[DFT (PBEsol)] Zn2SeTe (P3m1, trigonal), -1% biaxial strain in the (11-20) plane: lattice constant a = 4.105 Å, lattice constant c = 6.716 Å, density = 5.665 g/cm³, mean distance to the nearest neighbour = 2.474 Å, shortest distance from Zn to its first shell of neighbours = 2.426 Å, longest distance from Zn to its first shell of neighbours = 2.608 Å
[DFT (PBEsol)] Zr6AlSb (C2/m), +2% biaxial strain in the (001) plane, other dimensions held: density of states within about 0.2 eV of the Fermi level = 1.090 states/eV per atom, energy relative to the unstrained cell = 11.38 meV/atom, mean in-plane stress, positive in tension = 4.234 GPa
[PBE0] GaAl3N4 (P3m1, trigonal), +0.8% uniaxial strain along [0001]: computed smallest direct gap = 5.520 eV; vs measured: Al0.75Ga0.25N (alloy, wurtzite, P63mc): band gap = 5.25 eV (film, 300 K, deep-UV photoluminescence)
[LAK] Pb2TeO5 (C2/m, monoclinic): mean electron effective mass = 0.61 m_e
[PW91] LaYAl2O6 (P4/mmm, tetragonal): mean electron effective mass = 0.54 m_e
[PET-OMat-S (machine-learned potential)] V6BiSb (P-6m2, hexagonal): volume = 16.1 Å³/atom
[DFT (PBE)] TiTe2, free-standing 2D crystal: density of states within about 0.2 eV of the Fermi level = 0.476 states/eV per atom, mean in-plane Young's modulus of the sheet = 41.04 N/m
[RPBE] FeO (Fm-3m, cubic): density of states within about 0.2 eV of the Fermi level = 0.698 states/eV per atom, mean Fermi velocity = 2.896 10⁵ m/s, spin polarisation near the Fermi level = -99.06 %, largest spin moment on one atom = 3.560 μB; vs measured: ordered moment = 4.03 μB (for Fe, for the composition Fe₀.₉₉O, at 8 K, by neutron diffraction, on a powder)
[DFT (PBEsol)] SnSiSe4 (C2), -0.5% biaxial strain in the (001) plane: longest distance from Si to its first shell of neighbours = 2.302 Å, strain normal to the (001) plane = 0.324 %
[DFT (PBE)] HgGaSeTe (P4/mmm, tetragonal): formation energy = -0.16 eV/atom
[DFT (PBE)] Al2O3 (Pna21), +3% shear strain between [001] and [010]: mean electron effective mass = 0.37 m_e
[AM05] GaAlAs2 (P3m1, trigonal), -1% biaxial strain in the (0001) plane: energy relative to the unstrained cell = 2.519 meV/atom, mean in-plane stress, positive in tension = -1.691 GPa
[PET-OMat-S (machine-learned potential)] NbMoN2 (P3m1, trigonal): elastic constant C44 = 16.16 GPa
[DFT (PBEsol)] Cr3Se4, free-standing 2D crystal, -1% uniaxial strain along a shortest lattice vector: density of states within about 0.2 eV of the Fermi level = 0.459 states/eV per atom, spin polarisation near the Fermi level = 91.03 %, largest spin moment on one atom = 3.280 μB, energy relative to the unstrained cell = 0.567 meV/atom, uniaxial stress, positive in tension = -1.058 N/m
[SevenNet-l3i5+D3(BJ) (machine-learned potential)] WMoS3Se (P3m1, trigonal), -4.5% biaxial strain in the (0001) plane, other dimensions held: energy relative to the unstrained cell = 65.93 meV/atom, mean in-plane stress, positive in tension = -14.52 GPa
[PET-OMat-S (machine-learned potential)] LiPbTiH6 (F-43m, cubic), -2% biaxial strain in the (001) plane: energy relative to the unstrained cell = 2.199 meV/atom, mean in-plane stress, positive in tension = -1.522 GPa
[MACE-MPA-0 (machine-learned potential)] W6Cr7 (R-3m, rhombohedral): formation energy = 0.05 eV/atom
[DFT (PBE)] B19 WIr (Pmma): volume = 15.1 Å³/atom; vs measured: volume = 14.78 Å³/atom (diffraction)
[DFT (PBEsol)] Na2ZnBr4 (Pnma, orthorhombic), -0.75% biaxial strain in the (001) plane: computed smallest direct gap = 3.741 eV
[DFT-LDA] LaSb5O12 (R-3m), +1% biaxial strain in the (0001) plane: mean electron effective mass = 1.26 m_e
[DFT (PBEsol)] Zr4Al2CO (P-31m, trigonal): density of states within about 0.4 eV of the Fermi level = 0.398 states/eV per atom, energy relative to the P-3m1 order = -43.57 meV/atom
[revPBE] Sn2HfTiO6 (Amm2), +1.2% uniaxial strain along [001]: hole mass (harmonic mean over directions) = 0.510 m_e
[DFT-LDA] Bi2Sb2Te3Se3, sheet: computed band gap = 0.42 eV
[DFT (PBE)] Ta2VCrNi2 (Amm2, orthorhombic): net magnetic moment = 0.00 μB/atom
[HSE06 hybrid DFT] GaSb (I-4m2, tetragonal): computed band gap = 0.00 eV; vs measured: GaSb (F-43m): band gap = 0.8 eV (80 K, optical absorption edge)
[PBE+D3(BJ)] W2Nb2Se7Te (Pm), -1.5% biaxial strain in the (001) plane: volume = 20.5 Å³/atom
[vdW-DF2] BaCaSi4 (C2221, orthorhombic), +2.25% biaxial strain in the (010) plane, other dimensions held: density of states within about 0.4 eV of the Fermi level = 0.211 states/eV per atom
[PBE+D3(BJ)] HgZnSbI (P3m1, trigonal) (remark: without LO-TO splitting): highest zone-center phonon frequency = 208 cm-1
[DFT (PBE)] LiAgTa2O6 (R3): mean electron effective mass = 0.87 m_e
[DFT (PBEsol)] La2ScTaO7 (Cmmm, orthorhombic), on the lattice of La2LuTaO7: mean electron effective mass = 1.67 m_e
[r2SCAN meta-GGA] Cr3NiAs4 (P-3m1, trigonal): formation energy = -0.35 eV/atom
[r2SCAN+D3(BJ)] Sb4S3Se3 (Pm, monoclinic), +1% uniaxial strain along [010], other dimensions held: hole mass (harmonic mean over directions) = 0.894 m_e